1. HfMoSi (P3m1): GGA-PBEsol a-axis lattice constant 3.291 angstrom, c lattice constant 5.538 angstrom, D_calc 9.668 g/cc, avg. NN distance rNN 2.527 angstrom
2. ferroelectric LiNbO3 (R3c): GGA-PBEsol a-axis lattice constant 5.132 angstrom, c lattice constant 13.82 angstrom, D_calc 4.672 g/cc, avg. NN distance rNN 1.916 angstrom [measured: a = 5.149, c = 13.862 Å (ferroelectric rhombohedral, hexagonal setting, X-ray powder diffraction), density = 4.65 g/cm³ (congruent composition)]
3. CuAu-ordered GaAlAs2, (110) in-plane biaxial strain of +1.2%: GGA-PBEsol a-axis lattice constant 4.025 angstrom, c lattice constant 5.749 angstrom, D_calc 4.397 g/cc, avg. NN distance rNN 2.471 angstrom, shortest As nearest-neighbour distance 2.469 angstrom, first-shell As bond distance (max.) 2.477 angstrom
4. Ge3Si (P3m1, No. 156), (0001) in-plane biaxial strain of -1.5%: r²SCAN a-axis lattice constant 3.889 angstrom, c lattice constant 6.548 angstrom, D_calc 4.762 g/cc, avg. NN distance rNN 2.397 angstrom, shortest Ge nearest-neighbour distance 2.386 angstrom, first-shell Ge bond distance (max.) 2.459 angstrom
5. T2-MgAl2C2 (P-3m1), at 2 GPa: GGA-PBEsol a-axis lattice constant 3.363 angstrom, c lattice constant 5.731 angstrom, D_calc 3.026 g/cc, avg. NN distance rNN 2.093 angstrom, shortest Mg nearest-neighbour distance 2.476 angstrom, first-shell Mg bond distance (max.) 2.790 angstrom [measured: MgAl2C2 (P-3m1) at ambient pressure: a = 3.377 Å]
6. ScInN2 (P3m1, No. 156): GGA-PBEsol a-axis lattice constant 3.533 angstrom, c lattice constant 5.459 angstrom, D_calc 5.283 g/cc, avg. NN distance rNN 2.108 angstrom, shortest Sc nearest-neighbour distance 2.090 angstrom, first-shell Sc bond distance (max.) 2.104 angstrom
7. SrGa2 (strontium digallide) (P6/mmm, No. 191): r²SCAN a-axis lattice constant 4.317 angstrom, c lattice constant 4.775 angstrom, D_calc 4.892 g/cc, avg. NN distance rNN 2.812 angstrom [measured: a = 4.348, c = 4.736 Å (Guinier powder XRD)]
8. Zn2STe (P-4m2), +3% biaxial strain in the (001) plane: GGA-PBEsol a-axis lattice constant 4.173 angstrom, c lattice constant 5.478 angstrom, D_calc 5.055 g/cc, avg. NN distance rNN 2.450 angstrom, shortest Zn nearest-neighbour distance 2.400 angstrom, first-shell Zn bond distance (max.) 2.601 angstrom
9. PbF2 (Fm-3m), at 10 GPa: GGA-PBEsol a-axis lattice constant 5.694 angstrom, D_calc 8.820 g/cc, avg. NN distance rNN 2.466 angstrom, shortest F nearest-neighbour distance 2.466 angstrom, first-shell F bond distance (max.) 2.466 angstrom, relative change in volume ΔV/V0 -9.720 % [measured: PbF2 (β, fluorite, Fm-3m) at ambient pressure: a = 5.94 Å, density = 7.77 g/cm³]
10. TiSi3C4 (P-4m2), -2% biaxial strain in the (001) plane: GGA-PBEsol a-axis lattice constant 3.063 angstrom, c lattice constant 9.117 angstrom, D_calc 3.497 g/cc, avg. NN distance rNN 1.891 angstrom, shortest Si nearest-neighbour distance 1.871 angstrom, first-shell Si bond distance (max.) 1.889 angstrom
11. CaCN2 (R-3m): GGA-PBEsol a-axis lattice constant 3.658 angstrom, c lattice constant 14.77 angstrom, D_calc 2.332 g/cc, avg. NN distance rNN 1.537 angstrom [measured: a = 3.701, c = 14.714 Å (diffraction), density = 2.292 g/cm³ (293 K)]
12. LuAuGe (P6_3mc, No. 186): GGA-PBEsol a-axis lattice constant 4.381 angstrom, c lattice constant 7.023 angstrom, D_calc 12.65 g/cc, avg. NN distance rNN 2.706 angstrom, shortest Au nearest-neighbour distance 2.609 angstrom, first-shell Au bond distance (max.) 2.900 angstrom [measured: a = 4.377, c = 7.117 Å (single crystal, 295 K, single-crystal X-ray diffraction)]